Simulation summary

crystal & symmetry & case & method & remark & result & observed \\
\hline
Se$_2$Ta & P6$_3$/mmc & - & DFT-LDA & - & DOS within ~0.2 eV of E$_F$ 0.833 states/eV per atom & - \\
AlTl$_3$ & P-6m2 & P = 2 GPa & PW91 & doubtful & DOS within ~0.2 eV of E$_F$ 0.333 states/eV per atom & - \\
NiPt & P-3m1 & - & DFT-LDA & - & DOS within ~0.2 eV of E$_F$ 1.941 states/eV per atom; average Fermi velocity 2.326 10⁵ m/s; DOS spin polarization near E$_F$ -68.09 %; maximum spin magnetic moment on a single atom 0.783 μB & Ni0.5Pt0.5 (alloy, Fm-3m): ordered moment 0.28 μB (for Ni, magnetic diffuse neutron scattering) \\
Cu$_2$In$_3$ & C2/m & - & r2SCAN+D3(BJ) & - & DOS within ~0.2 eV of E$_F$ 0.335 states/eV per atom & - \\
C$_2$HfNb & P-6m2 & lattice parameters set to TiNbC$_2$ values & r2SCAN meta-GGA & - & DOS within ~0.2 eV of E$_F$ 0.524 states/eV per atom; average Fermi velocity 3.538 10⁵ m/s & - \\
MoAg6 & Fm-3m & - & DFT (PBEsol) & doubtful & DOS within ~0.2 eV of E$_F$ 0.507 states/eV per atom; maximum spin magnetic moment on a single atom 2.753 μB & - \\
MoNi$_2$Si$_4$Ti & P2/m & - & DFT (PBE) & - & DOS within ~0.2 eV of E$_F$ 0.499 states/eV per atom & - \\
BiInIr & F-43m & - & PBE+SOC & - & DOS within ~0.2 eV of E$_F$ 0.437 states/eV per atom; average Fermi velocity 6.179 10⁵ m/s & - \\